First-principles data

Cs2SrV4O12 (P4/mmm), +1.5% uniaxial strain along [001] by DFT-r2SCAN → unit-cell edge length a 7.899 Å, lattice parameter c 5.713 Å, volumetric mass density 3.490 g cm⁻³, average nearest-neighbor distance ⟨dNN⟩ 1.898 Å, minimum first-shell coordination distance d_min of Sr 2.624 Å, first-shell Sr bond distance (max.) 2.624 Å; vs experiment: unstrained Cs2SrV4O12 (P4/mmm): a = 7.916, c = 5.58 Å (diffraction)
PbBeS2 (#187) by rVV10 → unit-cell edge length a 3.621 Å, lattice parameter c 17.80 Å, volumetric mass density 4.606 g cm⁻³, average nearest-neighbor distance ⟨dNN⟩ 2.370 Å
HfZrTi2O8 (#25) by DFT-PBEsol → unit-cell edge length a 3.874 Å, unit-cell parameter b 3.889 Å, lattice parameter c 10.10 Å, volumetric mass density 5.386 g cm⁻³, average nearest-neighbor distance ⟨dNN⟩ 1.978 Å, minimum first-shell coordination distance d_min of O 1.934 Å
ZnSiO3 (C2/m), at 6 GPa by DFT-PBE → unit-cell edge length a 13.30 Å, unit-cell parameter b 2.815 Å, lattice parameter c 5.356 Å, volumetric mass density 4.881 g cm⁻³, average nearest-neighbor distance ⟨dNN⟩ 1.777 Å, mean Zn-site bond distance (CN = 6) 2.254 Å; vs experiment: ZnSiO3 (ilmenite, R-3) at ambient pressure: density 5.253 g/cm³ (X-ray density, powder X-ray diffraction)
γ-TeO2 (#19), +1.5% biaxial strain in the (001) plane by DFT-PBE → unit-cell edge length a 4.543 Å, unit-cell parameter b 5.188 Å, lattice parameter c 8.759 Å, volumetric mass density 5.135 g cm⁻³, average nearest-neighbor distance ⟨dNN⟩ 1.898 Å, minimum first-shell coordination distance d_min of O 1.881 Å; vs experiment: TeO2 (P212121): a = 4.343 Å (single crystal, 296 K, single-crystal X-ray diffraction, on the paper's own axes); unstrained TeO2 (tetragonal, P41212): density 5.99 g/cm³ (298 K, X-ray density)
GeSiN2O (#4), -1% biaxial strain in the (100) plane by DFT-PBE → unit-cell edge length a 5.429 Å, unit-cell parameter b 4.976 Å, lattice parameter c 5.374 Å, volumetric mass density 3.697 g cm⁻³, average nearest-neighbor distance ⟨dNN⟩ 1.704 Å, minimum first-shell coordination distance d_min of O 1.639 Å
HfTiW2Mo2 (#44), -2% biaxial strain in the (001) plane by DFT-PBEsol → unit-cell edge length a 5.123 Å, unit-cell parameter b 5.191 Å, lattice parameter c 7.611 Å, volumetric mass density 12.89 g cm⁻³, average nearest-neighbor distance ⟨dNN⟩ 2.724 Å, minimum first-shell coordination distance d_min of W 2.590 Å
Na5InSe2S2 (#4), -1% uniaxial strain along [001] by DFT-PBEsol → unit-cell edge length a 6.829 Å, unit-cell parameter b 9.155 Å, lattice parameter c 7.818 Å, volumetric mass density 3.070 g cm⁻³, average nearest-neighbor distance ⟨dNN⟩ 2.656 Å, minimum first-shell coordination distance d_min of Na 2.706 Å
AgCo2AsO4 (#31) by PBE+U → unit-cell edge length a 6.677 Å, unit-cell parameter b 7.058 Å, lattice parameter c 4.897 Å
B2NAs (P-4m2), -0.5% biaxial strain in the (110) plane by DFT-r2SCAN → unit-cell edge length a 2.987 Å, lattice parameter c 4.258 Å, volumetric mass density 4.831 g cm⁻³, average nearest-neighbor distance ⟨dNN⟩ 1.779 Å, minimum first-shell coordination distance d_min of As 1.971 Å, first-shell As bond distance (max.) 1.971 Å
In3GaAs2Sb2 (#115), -0.75% biaxial strain in the (001) plane by DFT-PBE → unit-cell edge length a 4.431 Å, lattice parameter c 12.70 Å, volumetric mass density 5.377 g cm⁻³, average nearest-neighbor distance ⟨dNN⟩ 2.692 Å, minimum first-shell coordination distance d_min of As 2.691 Å, first-shell As bond distance (max.) 2.692 Å
SiGe (#44), +2% biaxial strain in the (001) plane by DFT-PBE → unit-cell edge length a 4.032 Å, unit-cell parameter b 13.31 Å, lattice parameter c 6.788 Å, volumetric mass density 3.672 g cm⁻³, average nearest-neighbor distance ⟨dNN⟩ 2.428 Å, minimum first-shell coordination distance d_min of Si 2.421 Å